Benchmark for BiI3 (P-3)

Lattice constant a: calculated: PBE+D3(BJ) 7.502 Å | expt.: 7.498 Å (diffraction)
Volume: calculated: PET-OMAD-S+D3(BJ) (machine-learned potential) 40.49 Å³/atom; PET-OMat-S+D3(BJ) (machine-learned potential) 45.13 Å³/atom; PBE+D3(BJ) 45.12 Å³/atom | expt.: 41.94 Å³/atom (diffraction)
Lattice constant c: calculated: PBE+D3(BJ) 22.21 Å | expt.: 20.676 Å (diffraction)